Compound, Symmetry, Case, Theory, Remark, Ionization potential [eV], experiment
ZrS2 (zirconium disulfide), #11, "(100) slab, 19.2 Å thick", PBEsol, -, 5.96, "ZrS2 (P-3m1): ionisation energy 6.9 eV (single crystal, (001) face, photoemission threshold)"
In2SiS3, #2, "two-dimensional structure, 3 layers thick", MS0, -, 4.90, -
Ti2N2O, Cmc21, "(010) surface, 6.0 Å film", r2SCAN, -, 5.03, -
SiTe2 (silicon ditelluride), -, "neutral Si vacancy in a sheet, 24-site supercell", mBEEF, -, 5.43, -
Ba2MgB2S6 (100) surface, #12, 14.9 Å thick, HSE06, -, 4.85, -
LiInSi2O6 clinopyroxene (001) surface, -, 10.1 Å thick, vdW-DF, -, 6.02, -
MgHfAs2 (11-20) surface, #166, 7.6 Å thick, PBEsol, -, 4.52, -
ZrTeS4, #10, "two-dimensional structure, 2 layers thick", LDA, -, 6.14, -
Ba2CoN2 (001) surface, #139, 6.3 Å thick, HSE06, -, 1.72, -
SnS (tin monosulfide), #87, "(110) slab, 11.8 Å thick", MS-PBEl, -, 5.28, "SnS (Pnma): ionisation energy 4.71 eV (single crystal, 300 K, XPS)"
laurionite-type SrHOI (010) surface, -, 4.2 Å thick, r2SCAN+D3(BJ), -, 6.40, -
BaIrO5 (010) surface, #2, 11.6 Å thick, HSE06, -, 5.61, -
CaZnAs (001) surface, #12, 12.7 Å thick, r2SCAN, -, 3.25, -
B3P2As (11-20) surface, #156, 9.8 Å thick, SCAN+rVV10, -, 5.66, -
Hf3SSe2Te3, #146, "two-dimensional structure, 1L nanosheet", BEEF-vdW, doubtful, 4.98, -
ordered NaIn0.5Ga0.5Se2 (100) surface, #82, 13.4 Å thick, HSE06, -, 6.10, -
PbZnTe2, -, sheet, PBEsol+D3, doubtful, 5.61, -
ordered PbSe0.75Te0.25 (100) surface, #44, 9.3 Å thick, LDA, -, 4.68, -
BaIrSbO6 (11-20) surface, #149, 10.6 Å thick, GAM, -, 5.33, -
SrSnS2F (100) surface, #129, 7.8 Å thick, r2SCAN+SOC, -, 5.34, -
P2WO8, #164, "two-dimensional structure, 2 layers thick", TASK, -, 10.42, -
Cd2ZnSeTe2 (100) surface, #119, 6.6 Å thick, rVV10, -, 5.31, -
ordered Hf0.4Zr0.6S1.4Se0.6, -, two-dimensional structure, PBEsol, doubtful: it relaxed to a cell whose proportions differ from the given one's by over 8%, 5.88, -
LaAgOSe (100) surface, #129, 4.1 Å thick, LDA, -, 4.76, -
CaBiO2I (100) surface, #107, 9.9 Å thick, PBEsol, -, 4.29, -
KTe, P63/mmc, "(11-20) surface, 5.6 Å film", N12, -, 3.02, -
CoSb2F12, P-1, "sheet, 2 layers", rVV10, -, 8.20, -
Hf2N2O (100) surface, #12, 11.1 Å thick, r2SCAN, -, 4.90, -
RbZnInAs2, C2/m, "(100) surface, 20.2 Å film", r2SCAN, -, 3.85, -
SrHN (110) surface, #107, 13.2 Å thick, rev-vdW-DF2, -, 2.56, -
MgV2O6, C2/c, "(001) surface, 8.1 Å film", HSE06, -, 9.36, -
Ti2Pd2GaBi (110) surface, #122, 4.3 Å thick, HSE03, -, 4.29, -